First-principles data

crystal; symmetry; system; experimental value; theory; remark; result
AlCTiW; P6̄m2; -; -; PET-OMAD-S (machine-learned potential); -; bulk elastic modulus 169 GPa
C₂Zr; P6/mmm; -; -; SCAN; doubtful: it includes the strain energy of another functional's geometry; E_form 0.7 eV per atom
rhombohedral Sb; R-3m; +2% biaxial strain in the (0001) plane, other dimensions held; -; PET-OMAD-S (machine-learned potential); -; "strain energy 7.713 meV/atom; mean in-plane stress (negative in compression) 2.036 GPa"
Ag₃Al; Pm3̄m; -; -; GGA-PBEsol; -; "highest Γ-point phonon frequency of the simulation cell 206.7 cm-1; alloy formation energy referenced to the Fm3̄m phases of aluminum and silver -77.55 meV/atom"
cubic zinc monoselenide; -; -; formation enthalpy -164.5 kJ/mol (α, 298.15 K, vapour pressure); GGA-PBEsol; -; E_form -0.7 eV per atom
antifluorite Li2Se; Fm-3m; -; -; PET-OMat-S (machine-learned potential); -; "κ_l,avg (300 K) 8.570 W/mK; orientation-averaged phonon thermal conductivity at 300 K for isotopically pure material 9.183 W/mK"
zircon-type LuVO4; I41/amd; -; volume 12.80 Å³/atom (298 K, diffraction); GGA-PBEsol; -; volume 13 Å^3/atom
AlP₂Sc; P3m1; -; -; PET-MAD-S 1.6 (machine-learned potential); -; volume 23 Å^3/atom